Calculated properties

r2SCAN+rVV10 gives Ba<sub>3</sub>Sc<sub>4</sub>O<sub>9</sub> (R-3m, No. 166) a magnetic moment per atom of 0.00 Bohr magnetons per atom. r2SCAN+rVV10 gives Rb<sub>3</sub>Ni<sub>3</sub>In<sub>5</sub> (P-6m2, No. 187) a weighted surface energy of the Wulff shape of 0.22 J m-2, a largest {hkl} Wulff area fraction of 68 %, a flatness of the crystal's equilibrium form of 5.03, an elongation of the equilibrium crystal shape of 1 and a nanoparticle formation energy (size 5 nm) of -0.080 eV per atom. r²SCAN predicts that Er<sub>2</sub>AgO<sub>4</sub> (Cmce, No. 64) has a formation enthalpy of -2.86 eV per atom. r²SCAN gives TlV<sub>8</sub>Se<sub>14</sub>S<sub>2</sub>(101) (Pm, No. 6) a surface energy σ of 0.14 J m-2. r²SCAN gives a H interstitial defect in Ca<sub>5</sub>Pd<sub>2</sub>As (I4/mcm, No. 140) a binding energy for single-H insertion of 0.93 eV, a relaxation volume of one H interstitial of -1.8 Å^3 and a M<sub>tot</sub>(host cell + one H atom) − M<sub>tot</sub>(host cell) of 0.00 μB. r²SCAN gives Hf<sub>4</sub>TiN<sub>5</sub> (R-3m, No. 166) a magnetic moment per atom of 0.00 Bohr magnetons per atom. r²SCAN gives Sr<sub>5</sub>Ti<sub>4</sub>TaN<sub>10</sub> (P4/n, No. 85) a bulk modulus of 132 GPa. r2SCAN+rVV10 gives AlSiS<sub>3</sub> (R-3, No. 148) a layer exfoliation energy of 18.1 meV Å⁻². r²SCAN predicts that the (20-1) surface of Ta3W5Mo4 (C2/m) has a surface energy σ of 3.55 J m-2. r²SCAN predicts that Ni<sub>2</sub>In<sub>2</sub>Ga(01-11) (P-3m1, No. 164) (nonmagnetic calculation) has a surface energy σ of 1.24 J m-2. r²SCAN predicts that Li8TaNb7O24 (R3) has a theoretical density of 4.99 g/cm^3, a decomposition energy (negative if stable) of 0 meV per atom and an E<sub>coh</sub> of 6.16 eV per atom. r2SCAN+rVV10 predicts that Li8Cu6Te7 (R3) has a theoretical density of 5.57 g/cm^3 and an E<sub>coh</sub> of 3.29 eV per atom. r²SCAN predicts that Hf<sub>3</sub>TaC<sub>3</sub>N (Pm-3m, No. 221) has a bulk modulus of 280 GPa. r2SCAN+U gives Cu<sub>3</sub>Ti<sub>2</sub>Ta<sub>2</sub>O<sub>12</sub>(310) (Pn-3, No. 201) (remark: may be polar) a surface energy σ of 1.47 J m-2. r²SCAN predicts that hexagonal samarium oxide (P-3m1, No. 164) has an atomic volume of 14.7 Å^3/atom. Measurements on Sm2O3 (C2/m) find a volume of 14.97 Å³/atom (diffraction). PBEsol gives copper(II) hydrogen sulfate (Cu(HSO<sub>4</sub>)<sub>2</sub>) (P2<sub>1</sub>/c, No. 14) a maximum magnetic moment on an individual atom of 0.64 μB, a J<sub>s</sub> of 0.08 T and an energetic preference for ferromagnetism over the lowest-lying alternative ordering of 1 meV per magnetic atom. r²SCAN predicts that TaW<sub>3</sub>C<sub>4</sub>(40-41) (P-6m2, No. 187) has a surface energy σ of 3.42 J m-2. HSE06 gives BiOsSe (P2<sub>1</sub>/c, No. 14) a calculated minimum direct energy gap of 1.44 eV and a bandgap calculated with spin–orbit coupling (SOC) of 1.05 eV. r²SCAN predicts that GaSbTe (Pnma) has a theoretical density of 5.61 g/cm^3 and an E<sub>coh</sub> of 2.83 eV per atom. r²SCAN predicts that W<sub>4</sub>Ni<sub>2</sub>Rh<sub>3</sub>Ir<sub>7</sub> (Pm, No. 6) has a theoretical density of 18.61 g/cm^3, a decomposition energy (negative if stable) of 12 meV per atom, an E<sub>coh</sub> of 7.02 eV per atom and a density of states at the Fermi energy of 0.71 per eV per atom. PBEsol gives RbLiGaSbTeO<sub>8</sub> (P-4, No. 81) a formation enthalpy of -1.57 eV per atom. r²SCAN gives Nd<sub>5</sub>NSe<sub>4</sub>(31-2) (C2/m, No. 12) a workfunction of 2.36 eV. PBEsol gives Ca5Ga2HI (I4/mcm) a bulk modulus of 30 GPa. r²SCAN predicts that Mg<sub>2</sub>Zn(CN<sub>2</sub>)<sub>3</sub> (R-3c, No. 167) has a formation enthalpy of -0.53 eV per atom. r²SCAN predicts that RbBaTa2Nb3O9 (P4mm) has a formation enthalpy of -2.72 eV per atom. LDA predicts that Os<sub>2</sub>Nb<sub>4</sub>N<sub>3</sub> (R3m, No. 160) has a theoretical density of 12.23 g/cm^3, a decomposition energy (negative if stable) of 139 meV per atom and a density of states at the Fermi energy of 0.53 per eV per atom. r²SCAN gives AlSi12C12NH (P-3m1) a formation enthalpy of -0.37 eV per atom. HSE06 predicts that Rb<sub>5</sub>Ti<sub>4</sub>O<sub>6</sub>F<sub>9</sub> (P6<sub>3</sub>/mmc, No. 194) has a formation enthalpy of -3.15 eV per atom. r²SCAN predicts that RbSc2Hf4B10O2 (P-6m2) has a bulk modulus of 196 GPa. GW (G0W0@r2SCAN) predicts that Sr<sub>2</sub>P<sub>2</sub>S<sub>6</sub> (P2<sub>1</sub>/c, No. 14) (start: r²SCAN) has a calculated bandgap of 4.99 eV. r²SCAN gives ZnB6N6 (P-62m) a magnetic moment per atom of 0.00 Bohr magnetons per atom. vdW-DF-cx gives Pd<sub>3</sub>Bi<sub>2</sub>Te<sub>2</sub> (P3m1, No. 156) a theoretical density of 10.14 g/cm^3, a decomposition energy (negative if stable) of 23 meV per atom and a density of states at the Fermi energy of 0.48 per eV per atom.